| compound | space group | case | theory | remark | result | experiment |
|---|---|---|---|---|---|---|
| beta′-TiCu4 | - | - | DFT (PBEsol) | - | lowest q = 0 optical phonon frequency ν_opt (minus sign if imaginary) 165.4 1/cm | - |
| Hg2Zn3SeTe4 (11-20) | R3m, #160 | film thickness 8.7 Å | HISS | - | conduction band minimum below the vacuum level 3.81 eV | - |
| Hf4ZrSTe9 | Cm | - | r²SCAN+D3(BJ)-ATM | - | mean atomic volume 30.5 Å³ per atom | - |
| CuAsSe (100) | Pnma, #62 | film thickness 5.8 Å | DFT (PBEsol) | - | DOS within ~0.2 eV of EF 0.089 states/eV per atom | - |
| IrRhCo10Ni2 | Pm, #6 | - | SevenNet-l3i5 (machine-learned potential) | - | ΔEf 0.03 eV per atom | - |
| cubic scandium(III) nitride | - | Nb_Sc, 1/16 substitution | hybrid DFT (HSE06) | - | ΔE_sub 1.54 eV | - |
| TiTa8 (100) | I4/mmm, #139 | film thickness 19.6 Å | PET-MAD-S 1.6 (machine-learned potential) | - | surface energy σ 2.81 J m-2 | - |
| FeAsO4 (iron(III) arsenate) | C2, #5 | Co_Fe, 1/4 substitution | DFT-LDA | - | total spin magnetic moment of the cell 1 Bohr magnetons; largest local spin magnetic moment μ_spin 3.991 Bohr magnetons | - |
| Cs2LaBiSe4 | P2/m | Zn substituting for Bi, 1 in 4 | RS-DDH | doubtful: the k-mesh, or the interpolation on it, may be too coarse | theoretical widest gap in the density of states around EF 2.497 eV; theoretical gap between the highest occupied and lowest unoccupied levels 0.051 eV | - |
| Lu3ScHfN4 | Cm, #8 | - | DFT (r2SCAN) | - | ΔEf -1.82 eV per atom | - |
| Ga8Al3 | C2/m, #12 | - | PET-OMAD-S (machine-learned potential) | doubtful: it relaxed to a cell whose proportions differ from the given one's by over 8% | lowest q = 0 optical phonon frequency ν_opt (minus sign if imaginary) 33.22 1/cm | - |
| TaIrCoAl | P4mm, #99 | Nb_Ta, 1/8 substitution | hybrid DFT (HSE06) | - | ΔE_sub 0.06 eV | - |
| hexagonal perovskite cesium trichlorovanadate(II) | - | - | DFT (r2SCAN) | not the ground state | mean atomic volume 28.3 Å³ per atom | volume 27.28 Å³/atom (diffraction) |
| TiWO3 | C2/m, #12 | - | DFT (PBEsol) | - | lowest q = 0 optical phonon frequency ν_opt (minus sign if imaginary) 132.1 1/cm | - |
| Zr6CoIn2 | P-62m, #189 | Hf_Zr (13-fold site), 1/18 substitution | hybrid DFT (HSE06) | - | ΔE_sub 0.15 eV | - |
| SnPbGe6Se6Te2 | Pm, #6 | - | rMS-RPBEl | doubtful: it includes the strain energy of another functional's geometry | ΔEf -0.15 eV per atom | - |
| CuAl2O4 | I41/amd | Na substituting for Al, 1 in 8 | v2-sregTM | - | DOS within ~0.4 eV of EF 0.311 states/eV per atom; degree of spin polarisation around EF -78.93 %; total spin magnetic moment of the cell 5.953 Bohr magnetons; largest local spin magnetic moment μ_spin 0.793 Bohr magnetons | - |
| rock-salt silver monobromide | Fm-3m, #225 | I_Br, 1/16 substitution | r²SCAN+D3(BJ)-ATM | - | ΔE_sub 0.30 eV | - |
| MgNb2Ir3 (110) | P4/mmm, #123 | film thickness 6.2 Å | DFT (PBEsol) | - | surface energy σ 2.49 J m-2 | - |
| SrCuPtGe2 (100) | I-4m2, #119 | film thickness 10.7 Å | DFT (r2SCAN) | - | work function Φ 3.81 eV | - |
| CoNi2Cu2 | P-3m1 | Pd substituting for Co, 1 in 7 | HSEsol | doubtful: the cells may be in different spin or electronic states, so their differences needn't come from the stated change | DOS within ~0.4 eV of EF 0.275 states/eV per atom; degree of spin polarisation around EF -24.15 %; total spin magnetic moment of the cell 24.02 Bohr magnetons; largest local spin magnetic moment μ_spin 2.160 Bohr magnetons | - |
| VPtSe4 | - | two-dimensional structure | hybrid DFT (HSE06) | - | theoretical widest gap in the density of states around EF 1.091 eV; theoretical gap between the highest occupied and lowest unoccupied levels 1.091 eV; largest local spin magnetic moment μ_spin 1.287 Bohr magnetons | - |
| Rh2Te | P31m, #157 | neutral Va_Te (site 1 of 2), 27-atom cell, Rh-rich growth conditions | hybrid DFT (HSE06) | doubtful: it includes the strain energy of another functional's geometry | energy of formation 3.97 eV | - |
| Rh5NiAl4 (110) | P4/mmm, #123 | film thickness 6.3 Å | MACE-MPA-0 (machine-learned potential) | - | surface energy σ 1.86 J m-2 | - |
| Mg3ZrCu4 | R-3m, #166 | neutral Zr_Mg (14-fold site), 32-atom host supercell | DFT (r2SCAN) | - | average outward breathing displacement of the defect's nearest neighbours 0.022 Å; largest displacement magnitude among host-lattice atoms 0.155 Å | - |
| Sc3SnN2 | P63/mmc | C substituting for N, 1 in 12 | DFT (PBEsol) | - | ΔE_sub 2.74 eV | - |
| Hf4ZrSe10 | C2/m, #12 | two-dimensional structure, 1 ML | HSE06+D3 | - | energy of cleavage 0.25 J m-2 | - |
| Nb8AsP7 | P1, #1 | neutral P_Nb (site 5 of 5), 32-atom host supercell | DFT (PBEsol) | - | average outward breathing displacement of the defect's nearest neighbours 0.002 Å; largest displacement magnitude among host-lattice atoms 0.103 Å | - |
| Mg3Lu2ScN3O3 | C2/m, #12 | - | DFT (r2SCAN) | - | mh* (harmonic average over directions) 0.312 m₀; GH 137.1 GPa; VRH-averaged elastic modulus E 326.3 GPa; energy of mixing ΔE_mix (reference states: MgScNO and MgLuNO, both in space group P4/mmm) 7.571 meV per atom; Poisson's ratio νH in the Hill approximation 0.191; polycrystalline longitudinal sound velocity 7.287 km/s | - |
| K2ScRuO6 | Fm-3m | Sr substituting for K, 1 in 8 | DFT (PBEsol) | - | DOS within ~0.4 eV of EF 0.434 states/eV per atom | - |
| InGa3Al4N6P2 | Cm, #8 | - | PET-OMAD-S (machine-learned potential) | - | ΔEf -0.61 eV per atom | - |
| corundum-type V2O3 | R-3c | N substituting for O, 1 in 24 | DFT (PBEsol) | doubtful | ΔE_sub 2.47 eV | - |